Calculated properties

Bi1 Sc1 Se2 Te1, two-dimensional (2D) nanosheet | revPBE (remark: doubtful) | ionization energy 4.91 eV
C5 Mo2 Ta1 W2 (P3m1) | WC | density of states within about 0.2 eV of the Fermi level 0.287 states/eV per atom
Ge2 Si1 Sn1 (P3m1), at 6 gigapascals | LDA | density of states within about 0.2 eV of the Fermi level 0.107 states/eV per atom
Bi2 Ga1 In1 S6 (P-6m2) | MACE-MPA-0 (machine-learned potential) | elastic constant C44 26.21 GPa
Al2 In1 N3 (Cm), ε_biax = -2.4% in the (010) plane | PBE | lattice constant a 11.77 Å | lattice constant b 3.314 Å | lattice constant c 7.559 Å | density 4.905 g/cm³ | mean distance to the nearest neighbour 1.924 Å | shortest distance from N to its first shell of neighbours 1.840 Å
Al5 In1 N6 (Cm), ε_biax = -1.2% in the (100) plane | vdW-DF-cx (remark: doubtful) | hole mass (harmonic mean over directions) 0.929 m_e
Gd2Sn2O7 (Fd-3m) | PBE | volume 13.5 Å³ per atom
Ga2InP3 (P3m1), -0.75% biaxial strain in the (0001) plane | GW (G0W0@PBE) | computed smallest direct gap 1.714 eV
zinc-blende aluminum antimonide | PBEsol | static dielectric constant 13.3; vs measured: static permittivity 11 (zincblende)
Sc4AlN5 (R-3m), -1.2% uniaxial strain along [0001] | PBEsol | volume 10.5 Å³ per atom
Hf1 Si6 Ti5 (Pmmm), at 10 gigapascals | r2SCAN | density of states within about 0.4 eV of the Fermi level 0.494 states/eV per atom
cubic rubidium hexabromostannate | PET-OMat-S+D3(BJ) (machine-learned potential) | longitudinal speed of sound in a polycrystal 2.387 km/s | transverse speed of sound in a polycrystal 1.270 km/s | elastic Debye temperature 130.3 K
tetragonal germanium dioxide, ε_biax = +1.2% in the (001) plane | rigid-ion Morse (force field) | energy relative to the unstrained cell 4.038 meV/atom | mean in-plane stress, positive in tension 5.565 GPa
B1 indium nitride, at 6 gigapascals | PBEsol (remark: without LO-TO splitting) | highest zone-center phonon 310 cm⁻¹; vs measured: InN (F-43m): highest zone-centre phonon 457 cm⁻¹ (film, Raman scattering)
Sb2 Se2 Te1 (R-3m), ε_biax = +2% in the (0001) plane | LDA | energy relative to the unstrained cell 5.910 meV/atom | mean in-plane stress, positive in tension 1.684 GPa
S1 Se1 Zn2 (R3m) | MACE-MPA-0 (machine-learned potential) | bulk modulus 62 GPa
Al3 Cu1 Ni1 Rh1 (Amm2) | r2SCAN | formation energy -0.70 eV per atom
BaSnO2S (P4/mmm) | MACE-MPA-0 (machine-learned potential) | shear modulus (Hill average) 47.80 GPa | Young's modulus (Hill average) 117.3 GPa | elastic constant C11 156.6 GPa | elastic constant C12 77.90 GPa | elastic constant C13 26.90 GPa | elastic constant C33 102.2 GPa
WV5N6 (C2/m) | MACE-MPA-0 (machine-learned potential) | shear modulus (Hill average) 107.3 GPa | Young's modulus (Hill average) 285.8 GPa | Poisson's ratio (Hill average) 0.331 | longitudinal speed of sound in a polycrystal 7.321 km/s | transverse speed of sound in a polycrystal 3.677 km/s | elastic Debye temperature 587.9 K
Ag1 N4 Sc2 Ti1 (P-6m2) | PBEsol | density of states within about 0.2 eV of the Fermi level 0.202 states/eV per atom
Nb3Ga (Pm-3m) | PBEsol (remark: doubtful) | mean Fermi velocity 3.264 10⁵ m/s
Ag2In2SnSb (P-4m2) | RPBE | density of states within about 0.2 eV of the Fermi level 0.405 states/eV per atom
Au1 Cu1 Sn2 (Pmma), +1.5% strain applied along the [010] axis | PBE+rVV10L | density of states within about 0.2 eV of the Fermi level 0.367 states/eV per atom
In2 S2 Se1 (Cc), ε_biax = -3% in the (001) plane | PET-MAD-S 1.6 (machine-learned potential) | energy relative to the unstrained cell 19.20 meV/atom | mean in-plane stress, positive in tension -4.490 GPa